DFT results

Pt3Au in Pm-3m
functional: DFT-LDA
density of states N(E) averaged over approximately E_F ± 0.2 eV: 1.033 states/eV per atom
average Fermi velocity: 4.075 10⁵ m/s

Sb3AgSn in Cm, lattice parameters set to In3AgSn values
functional: SCAN
density of states N(E) averaged over approximately E_F ± 0.2 eV: 0.499 states/eV per atom

W7Nb in P-4m2, uniaxial ε_[100] = +1.6%, ε_⊥ = 0
functional: DFT-LDA
remark: doubtful
density of states N(E) averaged over approximately E_F ± 0.2 eV: 0.459 states/eV per atom

MoAg in Cmmm, -1.2% biaxial strain in the (010) plane
functional: GGA-PBEsol
density of states N(E) averaged over approximately E_F ± 0.2 eV: 0.701 states/eV per atom
average Fermi velocity: 5.674 10⁵ m/s
strain energy E_s: 2.185 meV atom⁻¹
average in-plane stress (tensile positive): -1.873 GPa

ScTaV2Re2 in Imm2, +2.25% shear strain between [001] and [010]
functional: r2SCAN meta-GGA
density of states N(E) averaged over approximately E_F ± 0.2 eV: 0.408 states/eV per atom

VWSe4 in Cmmm, on the lattice of NbWSe4
functional: GGA-PBEsol
density of states N(E) averaged over approximately E_F ± 0.2 eV: 0.854 states/eV per atom
spin polarization near the Fermi level: 14.20 %
largest local spin magnetic moment μ_spin: 0.628 μ_B

Mo (molybdenum) in Im-3m
functional: GGA-PBEsol
density of states N(E) averaged over approximately E_F ± 0.2 eV: 0.620 states/eV per atom
average Fermi velocity: 8.048 10⁵ m/s
direction-averaged Drude plasma frequency: 8.799 eV
(ρλ)_avg over directions: 5.915 10⁻¹⁶ Ω m²
experimental value: plasma energy 5.78 eV (from infrared Drude fit, optical); Mo (Im-3m): product of resistivity and mean free path 6.2 10⁻¹⁶ Ω m² (film, 295 K, by Fuchs' model, Fuchs-Sondheimer fit of resistivity against thickness)

B2 NiMn in Pm-3m
functional: DFT-LDA
density of states N(E) averaged over approximately E_F ± 0.2 eV: 0.964 states/eV per atom
average Fermi velocity: 3.000 10⁵ m/s
spin polarization near the Fermi level: -45.24 %
largest local spin magnetic moment μ_spin: 3.237 μ_B

BC8 elemental tin, uniaxial [001] strain of -1%
functional: rev-vdW-DF2
density of states N(E) averaged over approximately E_F ± 0.2 eV: 0.314 states/eV per atom
strain energy E_s: 0.444 meV atom⁻¹
uniaxial normal stress (compression negative): -0.427 GPa

CaSn in Cmcm
functional: GGA-PBEsol
density of states N(E) averaged over approximately E_F ± 0.2 eV: 0.507 states/eV per atom
melting point: 1177 K
experimental value: melting point 1260 K

W2C in P-31m, -1.5% biaxial strain in the (0001) plane
functional: DFT-LDA
density of states N(E) averaged over approximately E_F ± 0.2 eV: 0.569 states/eV per atom

AlInNSb in Pmm2
functional: revPBE
density of states N(E) averaged over approximately E_F ± 0.2 eV: 0.285 states/eV per atom
average Fermi velocity: 7.692 10⁵ m/s

RhSi in P21/c
functional: vdW-DF-cx
density of states N(E) averaged over approximately E_F ± 0.2 eV: 0.097 states/eV per atom

GeP2Se4 in I-4m2
functional: GGA-PBE
remark: doubtful
density of states N(E) averaged over approximately E_F ± 0.2 eV: 0.263 states/eV per atom

Sr2CdInBi4 in I-4m2
functional: GGA-PBE
density of states N(E) averaged over approximately E_F ± 0.2 eV: 0.291 states/eV per atom

1T-TiSe2 in P-3m1
functional: r2SCAN meta-GGA
density of states N(E) averaged over approximately E_F ± 0.2 eV: 0.242 states/eV per atom
average Fermi velocity: 3.952 10⁵ m/s

PtCu5 in C2/m, +1% uniaxial strain along [001], other dimensions held
functional: WC
density of states N(E) averaged over approximately E_F ± 0.2 eV: 0.316 states/eV per atom
strain energy E_s: 1.192 meV atom⁻¹
uniaxial normal stress (compression negative): 2.902 GPa

Pb2TiTaO6 in P4/mmm
functional: rSCAN
density of states N(E) averaged over approximately E_F ± 0.2 eV: 0.291 states/eV per atom

BaCaNb2O6 in Amm2
functional: revPBE
density of states N(E) averaged over approximately E_F ± 0.2 eV: 0.271 states/eV per atom

Ca2RuSnO6 in P4/mmm
functional: GGA-PBE
density of states N(E) averaged over approximately E_F ± 0.2 eV: 0.295 states/eV per atom

WC-type tantalum(IV) carbide
functional: GGA-PBEsol
density of states N(E) averaged over approximately E_F ± 0.2 eV: 0.806 states/eV per atom
average Fermi velocity: 3.764 10⁵ m/s
Hill shear modulus: 146.1 GPa
E_Hill: 378.9 GPa
elastic constant C11: 536.0 GPa
elastic constant C12: 183.1 GPa
experimental value: TaC (B1, Fm-3m): shear modulus 220 GPa (300 K); TaC (Fm-3m): Young's modulus 538 GPa (polycrystal, 298 K, C/Ta 0.994, adjusted to zero porosity)

Mo3Ru3Co in R3m, -1.5% biaxial strain in the (0001) plane
functional: GGA-PBEsol
density of states N(E) averaged over approximately E_F ± 0.2 eV: 1.106 states/eV per atom
spin polarization near the Fermi level: -9.84 %
largest local spin magnetic moment μ_spin: 0.733 μ_B
strain energy E_s: 11.75 meV atom⁻¹
average in-plane stress (tensile positive): -9.561 GPa

LaRu3Pb2 in P6/mmm, at 3 GPa
functional: vdW-DF2
density of states N(E) averaged over approximately E_F ± 0.2 eV: 1.117 states/eV per atom
spin polarization near the Fermi level: -4.15 %
largest local spin magnetic moment μ_spin: 0.057 μ_B

Ni3Cd3Se4 in Pm
functional: r2SCAN meta-GGA
density of states N(E) averaged over approximately E_F ± 0.2 eV: 0.460 states/eV per atom